Simulation summary

CoNiSi4 (P4/mmm, #123) (+1% biaxial strain in the (001) plane) was studied in GFN1-xTB (tight binding), where its volume equals 14.3 Å³ per atom.
ordered Hf0.75Zr0.25O2 (Pmm2, #25) was studied in r²SCAN, where its density equals 9.370 g/cm³ and its mean distance to the nearest neighbour equals 2.061 Å.
ordered Mo0.75W0.25S2 (P-6m2, #187) was studied in GFN1-xTB (tight binding) (remark: doubtful: it relaxed to a cell whose proportions differ from the given one's by over 8%; without LO-TO splitting), where its highest zone-center phonon frequency equals 443 cm⁻¹.
Sc2Ge2Te5 (P-3m1, #164) (P-3m1 order with 0% unlike pairs) was studied in r²SCAN (remark: doubtful: it includes the strain energy of another functional's geometry), where its formation energy equals -0.67 eV per atom.
Within PBE, InAlPSb (Pmm2) (+1.5% biaxial strain in the (010) plane) is found to have a volume of 28.4 Å³ per atom.
In experiments on Ca2RuO4 (Pbca), the volume is 12.69 Å³/atom (diffraction). Ca2RuO4 (Cmce, #64) was studied in r²SCAN, where its volume equals 12.5 Å³ per atom.
Within rev-vdW-DF2, PtNi2 (I4/mmm, #139) is found to have a density of states within about 0.2 eV of the Fermi level of 1.592 states/eV per atom, a spin polarisation near the Fermi level of -65.35 % and a largest spin moment on one atom of 0.668 μB.
Within rVV10, Ge2InSbTe5 (P3m1, #156) (-0.8% uniaxial strain along [1-100]) is found to have a volume of 31.4 Å³ per atom.
Within LDA, NbVC (P4/nmm, #129) is found to have a density of states within about 0.2 eV of the Fermi level of 0.454 states/eV per atom.
Within PBEsol, PbCd2SSe2 (Imm2, #44) (remark: doubtful: it includes the strain energy of another functional's geometry) is found to have a formation energy of -0.45 eV per atom.
Within PBEsol, TaTi2C2Si (P-6m2, #187) (+1.6% uniaxial strain along [11-20]) is found to have a density of states within about 0.4 eV of the Fermi level of 0.359 states/eV per atom.
Within HSE06@PBE, Sr3ReH7 (P6_3/mmc, #194) (+1.5% uniaxial strain along [0001]) is found to have a theoretical band gap of 1.69 eV.
Within PBE, Sr2Au3Sb3O8 (R32) is found to have a lattice constant a of 8.900 Å, a lattice constant c of 11.03 Å, a density of 8.294 g/cm³ and a mean distance to the nearest neighbour of 2.258 Å.
When NaAg2 (Fd-3m) is measured, the volume is 20.72 Å³/atom (diffraction). Within MACE-MPA-0 (machine-learned potential), NaAg2 (Fd-3m) is found to have a volume of 22.0 Å³ per atom.
Within optB88-vdW, ordered W0.75Mo0.25S2 (Imm2, #44) (-2% uniaxial strain along [100]) (remark: doubtful) is found to have a mean electron effective mass of 0.61 electron masses.
Within PBEsol, Fe3Co3Pb2C2 (Pmmm, #47) is found to have a volume of 11.5 Å³ per atom.
TiNbC2 (P4/mmm, #123) was studied in r²SCAN, where its density of states within about 0.2 eV of the Fermi level equals 0.301 states/eV per atom and its mean Fermi velocity equals 6.820 10⁵ m/s.
Bi2TiAlO6 (P4/mmm) was studied in revPBE, where its density of states within about 0.2 eV of the Fermi level equals 0.296 states/eV per atom.
ScYN2 (P-6m2, #187) (at 5 GPa) was studied in WC, where its theoretical band gap equals 0.39 eV.
Measurements on HgS (F-43m) find a density of 7730 kg/m³ (β, 298 K) and a = 5.852 Å (β). β-HgS was studied in PBEsol, where its density equals 7.567 g/cm³, its mean distance to the nearest neighbour equals 2.550 Å, its lattice constant a equals 5.889 Å and its mean distance from the Hg site to its 4 nearest neighbours equals 2.550 Å.
Pb3ZrTi2O9 (Pm, #6) was studied in PBEsol, where its lattice constant a equals 5.794 Å, its lattice constant b equals 3.962 Å, its lattice constant c equals 8.935 Å, its density equals 7.994 g/cm³, its mean distance to the nearest neighbour equals 2.019 Å and its β of the conventional cell equals 105.3 °.
Within PBE, a 2D sheet of ordered Ta0.5Nb0.5SSe (+0.8% biaxial strain in its plane) is found to have a work function of 4.94 eV.
Within PBEsol, Mg2ZnO3 (P-3m1) (-0.5% biaxial strain in the (11-20) plane) is found to have a lowest optical phonon at the zone centre (negative if imaginary) of 144.2 cm⁻¹ and a mean electronic relative permittivity of 3.706.
Within r²SCAN, ordered TiNiGe0.5Si1.5 (Pm, #6) is found to have a theoretical band gap of 0.00 eV.